DFT results

At the MACE-MPA-0 (machine-learned potential) level, LaCr7O12 [Im-3] shows a longitudinal speed of sound in a polycrystal of 7.642 km/s, a transverse speed of sound in a polycrystal of 3.951 km/s and an elastic Debye temperature of 599.7 K.

According to DFT-LDA, Al2CdZr [P4/mmm] has a theoretical band gap of 0.0 eV.

According to TASK, ordered ZnS0.625Se0.25Te0.125 [P3m1] has a theoretical band gap of 1.6 eV.

When PbSnO3 (Fd-3m) at ambient pressure is measured, the band gap is 2.8 eV (powder, UV-vis diffuse reflectance). At the OFR2 level, lead metastannate (PbSnO3) [C2/m] (at 6 gigapascals) shows a theoretical smallest direct gap of 2.140 eV.

According to DFT (r2SCAN), W5Ti4 [P-3m1] (-2% (10-10) biaxial strain) has a lattice constant c of 7.905 Å, a density of 13.06 g/cm³, a mean distance to the nearest neighbour of 2.570 Å, a shortest distance from Ti to its first shell of neighbours of 2.558 Å, a longest distance from Ti to its first shell of neighbours of 3.220 Å and a strain normal to the (10-10) plane of 2.020 %.

At the hybrid DFT (HSE06) level, manganese carbodiimide (MnCN2) [P6_3/mmc] (remark: not the ground state) shows a volume of 12 Å³ per atom.

At the DFT-LDA level, an ultrathin sheet of ordered In0.75Ga0.25Te (uniaxial strain ε_xx = +0.75%, x ∥ shortest lattice vector) shows a theoretical band gap of 1.1 eV.

According to DFT (r2SCAN), RhBO3 [R-3c] has a hole mass (harmonic mean over directions) of 1.940 m_e, a shear modulus (Hill average) of 117.6 GPa, a Young's modulus (Hill average) of 301.3 GPa, an elastic constant C11 of 465.2 GPa and an elastic constant C12 of 171.0 GPa.